{"formula": "rhombohedral Fe3Ni", "sg": "R-3m", "case": "(0001)-oriented surface, 6.5 Å thick film", "xc": "DFT-PBEsol", "workfunction [eV]": 4.22}
{"formula": "CuInSn", "sg": "F-43m", "case": "(110) surface, 13.4 Å film", "xc": "DFT-PBEsol", "workfunction [eV]": 4.32}
{"formula": "monoclinic HfN2Ti", "sg": "C2/m", "case": "(100)-oriented surface, 4.6 Å thick film", "xc": "DFT (LDA)", "workfunction [eV]": 3.70}
{"formula": "Y3IrAg2", "sg": "P-3m1", "case": "(10-10) surface, 12.8 Å film", "xc": "vdW-DF-C09", "workfunction [eV]": 2.87}
{"formula": "rhombohedral Au2Mg4Pd", "sg": "R-3m", "case": "(0001)-oriented surface, 14.6 Å thick film", "xc": "SOGGA", "workfunction [eV]": 3.45}
{"formula": "Pd3In", "sg": "Pm-3m", "case": "(311) surface, 4.8 Å film", "xc": "HISS", "workfunction [eV]": 4.60}
{"formula": "orthorhombic In6Rh5", "sg": "Immm", "case": "(001)-oriented surface, 20.3 Å thick film", "xc": "HSEsol", "workfunction [eV]": 4.55}
{"formula": "cubic Nb3Rh", "sg": "Fm-3m", "case": "(110)-oriented surface, 9.0 Å thick film", "xc": "r2SCAN+SOC", "workfunction [eV]": 4.51}
{"formula": "hexagonal CoInSc3", "sg": "P63/mmc", "case": "(10-10)-oriented surface, 17.7 Å thick film", "xc": "r2SCAN+rVV10", "workfunction [eV]": 3.46}
{"formula": "orthorhombic Mo4Nb", "sg": "Fmmm", "case": "(010)-oriented surface, 6.7 Å thick film", "xc": "DFT-HSE06", "workfunction [eV]": 4.77}
{"formula": "hexagonal Se2Ti", "sg": "P63/mmc", "case": "2D slab, 3L", "xc": "HSE12s", "workfunction [eV]": 5.41}
{"formula": "tetragonal RuZn3", "sg": "I4/mmm", "case": "(100)-oriented surface, 7.4 Å thick film", "xc": "DFT-PBEsol", "workfunction [eV]": 4.42}
{"formula": "tetragonal HfMoZr", "sg": "I4mm", "case": "(100)-oriented surface, 8.4 Å thick film", "xc": "r2SCAN+SOC", "workfunction [eV]": 3.30}
{"formula": "AgIn5Mg4", "case": "slab model of the (110) surface, thickness ~9 Å, Cd replacing the outermost In atoms", "xc": "DFT-r2SCAN", "workfunction [eV]": 3.97}
{"formula": "Ta7Rh6", "sg": "R-3m", "case": "(10-11) surface, 8.8 Å film", "xc": "DFT-PBEsol", "workfunction [eV]": 4.42}
{"formula": "TaRh3", "sg": "P63/mmc", "case": "(0001) surface, 4.4 Å film", "xc": "r2SCAN+SOC", "workfunction [eV]": 4.86}
{"formula": "MgHfZrZn", "sg": "P4mm", "case": "(110) surface, 4.4 Å film", "xc": "r2SCAN+SOC", "workfunction [eV]": 3.66}
{"formula": "Fe5PtPd4", "sg": "P4/mmm", "case": "(110) surface, 7.6 Å film", "xc": "DFT-r2SCAN", "workfunction [eV]": 4.56}
{"formula": "cubic IrRhSiZn", "sg": "F-43m", "case": "(110)-oriented surface, 6.3 Å thick film", "xc": "DFT (LDA)", "workfunction [eV]": 4.97}
{"formula": "monoclinic Ca5LaN4", "sg": "C2/m", "case": "(100)-oriented surface, 22.7 Å thick film", "xc": "DFT (LDA)", "workfunction [eV]": 3.10}
{"formula": "Pt2ZnGa2", "sg": "P4/mbm", "case": "(100) surface, 6.9 Å film", "xc": "HISS", "workfunction [eV]": 4.74}
{"formula": "tetragonal CrW2", "sg": "I4/mmm", "case": "(100)-oriented surface, 7.6 Å thick film", "xc": "DFT-r2SCAN", "workfunction [eV]": 4.13}
{"formula": "SnYbZn", "case": "slab model of the (11-20) surface, thickness ~9 Å, Pb replacing the outermost Sn atoms", "xc": "BEEF-vdW", "workfunction [eV]": 3.92}
{"formula": "tetragonal Ir4Mo5Rh", "sg": "P4/mmm", "case": "(110)-oriented surface, 7.7 Å thick film", "xc": "DFT-r2SCAN", "workfunction [eV]": 4.67}
{"formula": "VSe2", "sg": "Cmce", "case": "sheet, 1 layer", "xc": "DFT (LDA)", "workfunction [eV]": 5.76, "observed": "VSe2 (P-3m1): work function = 5 eV (film, 1 layer, 300 K, synchrotron photoemission)"}
{"formula": "monoclinic AlLaZn", "sg": "C2/m", "case": "(110)-oriented surface, 7.9 Å thick film", "xc": "BLYP", "workfunction [eV]": 2.41}
{"formula": "NbSe5", "case": "I-on-Se substitution (next to 1 Nb and 2 Se) in a sheet, 1/30 substitution", "xc": "WC", "remark": "doubtful", "workfunction [eV]": 4.62}
{"formula": "ZrCoGe", "sg": "Pnma", "case": "(010) surface, 7.8 Å film", "xc": "DFT-r2SCAN", "workfunction [eV]": 4.27}
{"formula": "Ba4PtP", "case": "(001) film, about 10 Å thick (on the ordered crystal's own axes)", "xc": "DFT-PBEsol", "workfunction [eV]": 2.37}
{"formula": "orthorhombic AuHfNTi", "sg": "Cmcm", "case": "(001)-oriented surface, 8.6 Å thick film", "xc": "rev-vdW-DF2", "workfunction [eV]": 4.16}
{"formula": "tetragonal Ga2HfTi2", "sg": "P4/mbm", "case": "(100)-oriented surface, 14.4 Å thick film", "xc": "DFT-r2SCAN", "workfunction [eV]": 4.01}
{"formula": "Al2Ge2Sr3", "case": "slab model of the (010) surface, thickness ~7 Å, Ga replacing the outermost Al atoms", "xc": "DFT-PBEsol", "workfunction [eV]": 3.36}